| compound | symmetry | theory | bulk modulus [GPa] | experiment |
|---|---|---|---|---|
| m = 4 monophosphate tungsten bronze W2O8P | - | DFT-r2SCAN | 108 | - |
| ScNbNi2Sn2 | R3m | DFT-r2SCAN | 129 | - |
| chalcopyrite MgSnAs2 | I-42d | DFT-r2SCAN | 53 | - |
| TaCrO4 | P2/c, monoclinic | r²SCAN+U | 224 | TaCrO4 (alloy, P42/mnm): bulk modulus = 181 GPa |
| AuIr2 | P-3m1, trigonal | DFT-r2SCAN | 273 | - |
| Ti2Cr4O9 | Cc, monoclinic | r²SCAN+U | 214 | - |
| InNi2Sc2 | P4/mbm, tetragonal | r²SCAN+rVV10 | 110 | - |
| AlGeTe3 | P-31m, trigonal | r²SCAN+D4 | 27 | - |
| PbZnBa | P63/mmc, hexagonal | r²SCAN+rVV10 | 37 | - |
| CaPo | Fm-3m | DFT-r2SCAN | 35 | - |
| BiLuO3 | R3c, rhombohedral | r²SCAN+rVV10 | 83 | - |
| Co3Mn5 | Cmmm, orthorhombic | r²SCAN+rVV10 | 152 | - |